With DFT-HSE06, we obtain for CoFe$_3$Si$_4$ (R3) a net magnetization of 0.62 Bohr magnetons per atom. With DFT-r2SCAN, we obtain for MgRuCo2C (P4/mmm) (-1.5% biaxial strain in the (001) plane) a net magnetization of 0.40 Bohr magnetons per atom. Calculations on Au$_3$Mn$_2$ (I4/mmm) with vdW-DF-cx yield a net magnetization of 1.60 Bohr magnetons per atom. Measurements on unstrained FeO3Sr (Pm-3m) find a saturation moment per atom of 0.7 μB (in a saturating field, 4 K, pulsed-field magnetization along [111]). With DFT-HSE06, we obtain for cubic FeO$_3$Sr (+1% biaxial strain in the (111) plane) a net magnetization of 0.80 Bohr magnetons per atom. With DFT-PBEsol, we obtain for Co$_3$NiRu (R3m) a net magnetization of 0.99 Bohr magnetons per atom. Calculations on FeCo6Pd (Pmm2) with optB88-vdW yield a net magnetization of 1.55 Bohr magnetons per atom. Calculations on CuMnO$_2$ (P-1) (+2% uniaxial strain along [100]) with DFT-r2SCAN yield a net magnetization of 0.00 Bohr magnetons per atom. With DFT-HSE06, we obtain for CsFeI$_3$ (P6$_3$/mmc) (spins ferromagnetic) a net magnetization of 0.80 Bohr magnetons per atom. Calculations on rutile MnO$_2$ with LDA (VWN) yield a net magnetization of 0.00 Bohr magnetons per atom. Calculations on Cr$_5$Ru$_3$ (Cmmm) with mTASK (remark: doubtful) yield a net magnetization of 1.77 Bohr magnetons per atom. With SOGGA, we obtain for Hf$_2$O$_8$TiV (Pmmm) a net magnetization of 0.08 Bohr magnetons per atom. Calculations on C$_4$H$_8$CuN$_2$O$_4$ (P2$_1$/c) (at 2 GPa) with rVV10 yield a net magnetization of 0.05 Bohr magnetons per atom. With DFT-HSE06, we obtain for Au$_3$Mn (I4/mmm) (remark: not the ground state) a net magnetization of 1.16 Bohr magnetons per atom. With DFT-HSE06, we obtain for Al$_2$BaMn$_2$O$_8$ (P-3) a net magnetization of 0.46 Bohr magnetons per atom. With LDA+SOC, we obtain for Co$_3$Ni (R-3m) (-3% biaxial strain in the (0001) plane) a net magnetization of 1.28 Bohr magnetons per atom. Calculations on Na<sub>2</sub>CoSnSe<sub>4</sub> (I-4, no. 82) with DFT-PBEsol yield a net magnetization of 0.00 Bohr magnetons per atom.